First-principles data

Compound & Space group & Case & lab value & Method & Remark & Static dielectric constant \\
\hline
ordered In$_{1.5}$Al$_{0.5}$O$_3$ & #146 & - & - & GGA-PBEsol & - & 12.9 \\
zinc-blende CdS & F-43m & - & CdS (P63mc): static permittivity = 9.4 & GGA-PBEsol & doubtful & 10.1 \\
RbKZn$_2$F$_6$ & #225 & - & - & GGA-PBE & - & 9.7 \\
rock-salt CaO & Fm-3m & - & static permittivity = 11.8 (ceramic, at 1 MHz) & GGA-PBE & - & 16.3 \\
B1 rubidium fluoride & - & - & static permittivity = 6.5 (NaCl structure, 300 K, 500 Hz to 20 MHz) & DFT-LDA & - & 6.1 \\
ordered Sn$_{0.5}$Si$_{0.5}$O$_2$ & #65 & +1% axial strain along [001] at fixed cross-section & - & GGA-PBE & - & 14.8 \\
β-sodium disulfide & - & ε$_{biax}$ = -1.5% in the (11-20) plane & - & GGA-PBEsol & doubtful & 7.7 \\
CsLiH$_4$SO$_5$ & #8 & - & - & GGA-PBE & - & 6.4 \\
ordered Mg$_{0.5}$Zn$_{0.5}$O & #156 & ε$_{biax}$ = -1.5% in the (0001) plane & - & GGA-PBE & - & 7.6 \\
Ba$_2$CaTeO$_6$ & #225 & at 6 GPa & - & GGA-PBEsol & - & 15.6 \\
potassium hydrogen fluoride & #140 & ε$_{biax}$ = +1.2% in the (110) plane & - & DFT-LDA & - & 5.4 \\
zinc metastannate & #155 & - & - & GGA-PBEsol & doubtful & 14.9 \\
ordered ZnS$_{0.5}$Se$_{0.5}$ & #115 & ε$_{biax}$ = +2% in the (001) plane & - & GGA-PBE & - & 10.4 \\
8H-zinc(II) sulfide & - & - & ZnS (zincblende, F-43m): static permittivity = 8.5 & r2SCAN meta-GGA & - & 8.5 \\
HfZrTi$_2$O$_8$ & #8 & -3% axial strain along [010] at fixed cross-section & - & GGA-PBEsol & - & 17.8 \\
wurtzite lithium fluoride & - & ε$_{biax}$ = -1% in the (0001) plane & unstrained LiF (Fm-3m): static permittivity = 9 (298 K) & GGA-PBEsol & - & 4.3 \\
Li3LaPSb & P3m1 & - & - & GGA-PBE & doubtful & 29.4 \\
K$_2$Sb$_2$Al$_2$O$_7$ & #164 & strained +1.2% in shear between [1-100] and [0001] & - & r²SCAN+D3(BJ)-ATM & - & 7.0 \\
ordered Ge$_{0.5}$Si$_{0.5}$O$_2$ & #65 & ε_[100] = -1.6%, uniaxial & - & GGA-PBEsol & - & 12.0 \\
GeSiC2 & P-4m2 & - & - & GGA-PBEsol & - & 10.8 \\
ordered Ga$_{0.75}$Al$_{0.25}$N & #156 & - & - & GGA-PBE & - & 10.3 \\
ceria (CeO2) & Fm-3m & - & static permittivity = 26 (bulk) & GGA-PBEsol & doubtful: the differences between the cells may be largely numerical noise or rounding & 28.7 \\
germanium(IV) nitride & #220 & - & Ge3N4 (phase not stated): static permittivity = 6.5 (film) & GGA-PBEsol & - & 12.3 \\
w-BN & P63mc & +3% biaxial strain in the (0001) plane, other dimensions held & unstrained BN (phase not stated): static permittivity = 4.2 (ceramic, 298 K, at 1 MHz) & DFT-LDA & - & 7.0 \\
TaSbO$_5$ & #6 & - & - & DFT-LDA & - & 21.8 \\
ordered NaBr$_{0.75}$Cl$_{0.25}$ & #221 & at 1.5 GPa & - & GGA-PBEsol & - & 6.1 \\
Zr$_2$As$_3$PS$_{12}$ & #6 & - & - & r²SCAN+D3(BJ) & - & 10.6 \\
Sb2SSeTe & R3m & +1.5% biaxial strain in the (0001) plane, other dimensions held & - & PBE+D3(BJ) & doubtful & 153.1 \\
KMgP & #129 & -4.5% (110) biaxial strain, out-of-plane dimension fixed & - & GGA-PBEsol & - & 10.1 \\
PbSi$_3$C$_4$ & #156 & - & - & GGA-PBEsol & doubtful & 12.8 \\
ordered Hf$_{0.5}$Zr$_{0.5}$O$_2$ & #115 & ε_[110] = -0.8%, uniaxial & Hf0.5Zr0.5O2 (ferroelectric orthorhombic, Pca21): static permittivity = 40 (film, 10 nm, C-V measurement) & GGA-PBEsol & - & 50.7 \\
1T-hafnium disulphide & #164 & ε_[1-100] = +1%, uniaxial & unstrained HfS2 (P-3m1): static permittivity = 23.1 (in the basal plane, infrared reflectivity) & PBE+D3(BJ) & - & 30.1 \\